Computed values

Cr5B3 (space group I4/mcm) / PBE+D3 / magnetic moment: 0.00 μB per atom
ErSi2 (space group P6/mmm) / DFT-PBEsol / formation energy: -0.58 eV per atom
EuPO₄ (space group #14) / HSEsol / formation energy: -2.97 eV per atom; vs lab value: formation enthalpy -1870 kJ/mol (powder, 298 K, oxide melt solution calorimetry)
orthorhombic SmCrO₃ / optB86b-vdW (remark: 4f levels left out) / theoretical band gap: 1.46 eV
alpha-CsCl / rVV10 / theoretical least direct gap: 5.07 eV; vs lab value: band gap 8.3 eV
cubic Laves phase HfCo₂ / HSE06+D3 / formation energy: -0.18 eV per atom; vs lab value: formation enthalpy -118.2 kJ/mol (298 K, direct synthesis calorimetry)
C14 YOs₂ (space group #194) / revPBE+D3 / lattice constant a: 5.268 Å / lattice constant c: 8.757 Å; vs lab value: a = 5.307, c = 8.786 Å (MgZn2 type (C14))
SrAl₂O₄ (space group #4) / optB88-vdW / formation energy: -3.36 eV per atom; vs lab value: formation enthalpy -2325 kJ/mol (298 K, Barin's thermochemical tables)
BiCu3O2(SeO3)2Cl (space group Pmmn) / DFT-PBEsol (remark: of the electrons alone, at long wavelengths) / refractive index: 2.72 / birefringence: 0.600
B₄C (space group #8) / MS2 (remark: in the model cell's axes, which needn't be the real crystal's) / elastic constant C11: 534 GPa / elastic constant C12: 104 GPa / elastic constant C13: 95.0 GPa / elastic constant C33: 590 GPa / elastic constant C44: 218 GPa / elastic constant C66: 201 GPa
rock-salt NbC (space group #225) / r2SCANh / elastic constant C33: 710 GPa / elastic constant C44: 190 GPa / elastic constant C66: 190 GPa; vs lab value: C44 150 GPa (rock salt, single crystal)
parascandolaite (KMgF₃) / MS2 / elastic constant C33: 146 GPa / elastic constant C44: 49.3 GPa / elastic constant C66: 49.3 GPa; vs lab value: C44 49.83 GPa
pyrite-type RuO₂ / DFT (LDA) / isotropic shear modulus: 171 GPa / isotropic Young's modulus: 438 GPa / isotropic Poisson's ratio: 0.285 / elastic constant C11: 539 GPa / elastic constant C12: 239 GPa / elastic constant C13: 239 GPa
sursassite Mn₂Al₃Si₃O₁₁(OH)₃ / HSE06+D3 (remark: D3 may have made this false; near a switch in D3) / bulk modulus: 151 GPa
dolomite (CaMg(CO₃)₂) / r2SCAN0 / static dielectric constant: 7.1; vs lab value: static permittivity 6.8 (dolomite)
fluorapatite (Ca₅(PO₄)₃F) / optB88-vdW / volume: 12.5 Å³ per atom; vs lab value: volume 12.55 Å³/atom (diffraction)
AlOCl (space group #59) / HSE06+D3 / theoretical band gap: 7.59 eV
NiPS₃ (space group #12) / r2SCAN+D4 (remark: in its own antiferromagnetic order) / magnetic moment: 0.00 μB per atom
NbSe₃ (space group #11) / BLYP (remark: it relaxed far from the starting structure) / formation energy: -0.62 eV per atom
BiTeI (space group #156) / DFT-r2SCAN (remark: the highest of several in any direction) / LO phonon at Γ: 153 cm⁻¹
gamma-CsPbI₃ / r2SCAN0 / theoretical band gap: 3.16 eV
marcasite-type FeSe₂ / vdW-DF3-opt2 / lattice constant a: 4.783 Å / lattice constant b: 5.752 Å / lattice constant c: 3.573 Å; vs lab value: a = 4.783, b = 5.777, c = 3.579 Å (50 K, diffraction, on the paper's own axes)
IrSn2 (space group Fm-3m) / vdW-DF-cx / formation energy: -0.26 eV per atom
wolframite-type MgWO₄ / revPBE / formation energy: -2.28 eV per atom; vs lab value: formation enthalpy -1533.9 kJ/mol (monoclinic, 298 K)